Crystal & Symmetry & System & Functional & Remark & Energy of formation [eV/atom] & measured \\
\hline
BaCsH$_3$ & Pm$\bar{3}$m & - & SevenNet-0 (machine-learned potential) & - & -0.38 & - \\
In$_4$GeO$_4$ & Cmc2$_1$ & - & PBEsol & - & -1.06 & - \\
Mo$_4$V$_5$ & P$\bar{3}$m1 & - & HSE06 & - & -0.13 & - \\
Ni3In & P63/mmc & spins ferromagnetic & OFR2 & - & -0.09 & Ni3In (P63/mmc): formation enthalpy = -47.1 kJ/mol (at 298 K) \\
SbAlPAs & Cm & - & PBEsol & - & -0.07 & - \\
IrNi$_3$Co$_4$ & P2/m & - & PBEsol & - & 0.04 & - \\
HFeOSe & Pm & - & revTPSS & doubtful: it includes the strain energy of another functional's geometry & -0.47 & - \\
MnCoZrSi2 & I-4m2 & - & HSE06 & doubtful: it includes the strain energy of another functional's geometry & -0.52 & - \\
SnPtSe$_3$ & P$\bar{1}$ & ordered variant in P$\bar{1}$ & rev-vdW-DF2 & - & -0.33 & - \\
ScTiBr$_6$ & R$\bar{3}$ & - & GAM & - & -1.27 & - \\
A15 V3Au & Pm-3n & - & OFR2 & - & -0.07 & - \\
Y2Pt4PbGa & P312 & - & BEEF-vdW & doubtful: it includes the strain energy of another functional's geometry & -0.86 & - \\
Ti$_3$TaP$_2$ & I4mm & - & PBEsol & - & -1.03 & - \\
Ti$_5$C$_6$ & Cmmm & - & r²SCAN & - & -0.33 & - \\
Al$_5$Rh$_4$Ta & P4/mmm & - & rSCAN & doubtful: it includes the strain energy of another functional's geometry & -0.98 & - \\
Sn$_2$Co$_3$ & P4/mmm & - & optPBE-vdW & - & 0.21 & Sn2Co3 (NiAs type, P63/mmc): formation enthalpy = -56.4 kJ/mol (298 K) \\
Cu$_2$Pd$_3$Sr & P6/mmm & - & HSE06 & doubtful: it includes the strain energy of another functional's geometry & -0.47 & - \\
AgPd$_3$Sc$_2$ & P4mm & - & PBEsol & - & -0.68 & - \\
ScGeIO$_6$ & P312 & - & PBEsol & doubtful: two programs disagree under PBEsol & -1.29 & - \\
Co$_5$IrMo$_2$ & Amm2 & - & mBEEF & - & -0.04 & - \\
SnVS$_3$Se & Ima2 & - & PET-OMat-S (machine-learned potential) & - & -0.53 & - \\
Al$_4$Pd$_2$CaSrSi$_2$ & C2 & - & PET-OMAD-S (machine-learned potential) & - & -0.57 & - \\
Ge$_2$SnSSe$_2$ & C2 & C2 configuration, 56% heteroatomic pairs & PBEsol & doubtful: it relaxed to a cell whose proportions differ from the given one's by over 8% & -0.30 & - \\
TaCu$_2$LiSeS$_3$ & C2 & - & TM & doubtful: it includes the strain energy of another functional's geometry & -0.73 & - \\